Calculated properties

AuVS2 (space group R-3m) was studied in GGA-PBEsol, where its DOS near EF (about ±0.2 eV) equals 0.458 states/eV per atom, its avg. Fermi velocity vF equals 3.702 10⁵ m/s, its G_VRH equals 53.78 GPa, its isotropic Young's modulus in the Voigt–Reuss–Hill (VRH) scheme equals 139.7 GPa, its elastic stiffness coefficient c11 equals 168.3 GPa and its elastic stiffness coefficient c12 equals 36.03 GPa. Within r²SCAN, ordered Sr₀.₂₅Ca₀.₇₅O (space group P-43m, no. 215) is found to have a formation enthalpy of -2.91 eV per atom. Within r²SCAN, AlB2-type CrB2 (space group P6/mmm) (+0.75% biaxial strain in the (11-20) plane) is found to have an atomic volume of 7.9 Å3/atom. Experiment gives unstrained CrB2 (P6/mmm) a volume of 7.82 Å³/atom (diffraction). ScPtRhZn (space group I-4m2, no. 119) was studied in SCAN+rVV10, where its atomic volume equals 14.8 Å3/atom. K₂PbHfTe₄ (space group P2/m, no. 10) was studied in HSE06, where its shortest Hf–neighbor distance in the first coordination shell equals 2.884 angstrom and its distance from Hf to its farthest first-shell neighbor equals 2.967 angstrom. NbZn₂Al (space group P4/mmm, no. 123) was studied in r2SCAN+SOC, where its atomic volume equals 15.0 Å3/atom. Mg₂Be₃STe₄ (space group R3m, no. 160) was studied in r²SCAN, where its atomic volume equals 25.1 Å3/atom. Within GGA-PBEsol, inverse Heusler Fe₂NiSi (remark: without LO-TO splitting) is found to have a maximum zone-center phonon frequency (no LO-TO splitting) of 324 1/cm.